[DD-r2SCANH with spin-orbit coupling] Tl₃AsSe₃ (space group R3m, rhombohedral), based on the r²SCAN-rVV10 crystal structure: theoretical bandgap energy = 1.07 eV [observed: band gap = 1.3 eV]
[PBE0] pseudowollastonite-type SrSiO₃: unit-cell parameter a = 12.367 angstrom, unit-cell parameter b = 7.165 angstrom, lattice constant c = 10.893 angstrom, lattice angle β = 111.64 degrees [observed: a = 12.305, b = 7.129, c = 10.861 Å (single crystal, single-crystal diffraction, on the paper's own axes)]
[RPBE] cassiterite (SnO₂): maximum Gamma-point phonon wavenumber with the LO-TO correction = 687 cm-1
[DFT-PBEsol] chalcopyrite CuInSe2 (space group I-42d): volume per atom = 24.1 Å3/atom [observed: volume = 24.30 Å³/atom (293 K, diffraction)]
[DFT-PBEsol] double perovskite Ba₂MgWO₆ (space group Fm3̄m, cubic): E_form = -2.85 eV per atom
[PET-OMat, harmonic, on a structure that the potential relaxed and DFT didn't] NdVO4 (space group I41/amd) (remark: without LO-TO splitting): top zone-centre optical mode = 852 cm-1 [observed: highest zone-centre phonon = 871 cm⁻¹ (zircon, single crystal, 298 K, A1g, highest Raman-active mode)]
[rVV10] gamma-CuBr: incompressibility = 46 GPa [observed: bulk modulus = 36.6 GPa (powder, high-pressure neutron diffraction)]
[revPBE+D3] wolframite-type MgWO₄ (space group P2/c, monoclinic): incompressibility = 140 GPa [observed: bulk modulus = 160 GPa (wolframite, powder, high-pressure x-ray diffraction)]
[PBE+D3] Pb5Ge3O11 (space group P3): incompressibility = 29 GPa [observed: bulk modulus = 39.51 GPa (trigonal, single crystal, 298 K, Hill average of single-crystal constants, adiabatic, ultrasonic pulse)]
[DFT-PBEsol] half-Heusler HfPtSn: unit-cell parameter a = 6.311 angstrom [observed: a = 6.31 Å (diffraction)]
[DFT-PBE] C14 ScFe₂ (space group P6₃/mmc, hexagonal): E_form = -0.26 eV per atom
[r2SCAN+rVV10] zircon (ZrSiO₄): static k value = 12.2 [observed: static permittivity = 12 (zircon, ceramic, approximate value)]